LuCuNI in P3m1 by revPBE -> volume 21 Å³/atom
V2HfSi in Fm-3m by PET-OMat-S (machine-learned potential) -> lowest optical phonon at the zone centre (negative if imaginary) 104.9 cm⁻¹
ScCoSi in #62 by GGA-PBE -> largest spin moment on one atom 0.000 μB
Ag$_{2}$Ga$_{2}$SeS$_{3}$ in #1 by HSE06@PBE -> calculated band gap 1.9 eV
Zr2SeTe3 in P-3m1, P-3m1 order with 20% unlike pairs by PBE+D3(BJ) -> energy of formation -0.9 eV/atom
InScO3 in R32 by SevenNet-l3i5 (machine-learned potential) -> lowest optical phonon at the zone centre (negative if imaginary) 148.5 cm⁻¹
VCuCl$_{2}$F in #12 by BLYP -> volume 19 Å³/atom
CsRbPdHgI$_{6}$ in #131 by GGA-PBE -> energy of formation -0.9 eV/atom
PbGeP$_{2}$ in #160 by PBE+D3(BJ) -> volume 27 Å³/atom
Cs$_{2}$SnGeBr$_{6}$ in #123, +1.5% shear strain between [100] and [001] by MACE-MPA-0 (machine-learned potential) -> energy relative to the unstrained cell -3.527 meV/atom, shear stress 0.100 GPa
AuAgMg$_{2}$ in #225 by GGA-PBE -> density of states within about 0.2 eV of the Fermi level 0.275 states/eV per atom, mean Fermi velocity 12.61 10⁵ m/s
AlB3N4 in Imm2, at 6 GPa by r²SCAN+D3(BJ)-ATM -> volume 9 Å³/atom
HfZr$_{2}$TiO$_{8}$ in #25 by GGA-PBEsol -> calculated smallest direct gap 2.300 eV
MgCu$_{2}$TiO$_{4}$ in #12, +1% biaxial strain in the (100) plane by GGA-PBE -> calculated smallest direct gap 0.960 eV
SiWO5 in I4mm by PBE+D3(BJ)+SOC (remark: doubtful) -> hole mass (harmonic mean over directions) 1.095 m_e
In$_{2}$NP in #187 by DFT-LDA (remark: doubtful: it includes the strain energy of another functional's geometry) -> energy of formation 0.6 eV/atom
B$_{2}$AsSb in #156 by GGA-PBE -> density 5.641 g/cm³, mean distance to the nearest neighbour 2.137 Å, lattice constant a 3.552 Å, lattice constant c 5.880 Å, mean distance from the B site to its 4 nearest neighbours 2.186 Å
Zn$_{2}$Cd$_{4}$SeTe$_{5}$ in #25, +2.4% biaxial strain in the (010) plane, other dimensions held by GGA-PBEsol -> calculated band gap 0.4 eV
CdHgSeTe in #160, -0.5% uniaxial strain along [0001] by GGA-PBEsol -> volume 31 Å³/atom
half-Heusler LiZnP by HSE -> calculated smallest direct gap 2.912 eV
CaZnO2 in P3m1, +1% biaxial strain in the (0001) plane by GGA-PBEsol -> strain normal to the (0001) plane -0.755 %
C15 TaV2 in Fd-3m, -1% uniaxial strain along [001] by r²SCAN -> volume 15 Å³/atom; vs experiment: unstrained TaV2 (Fd-3m): volume = 15.29 Å³/atom (diffraction)
GeSi$_{5}$ in #157 by GW (G₀W₀@PBE) -> calculated band gap 0.9 eV
PbHfO$_{3}$ in #160 by GGA-PBEsol -> calculated band gap 2.9 eV; vs experiment: PbHfO3 (perovskite, Pbam): band gap = 3.4 eV (optical measurement)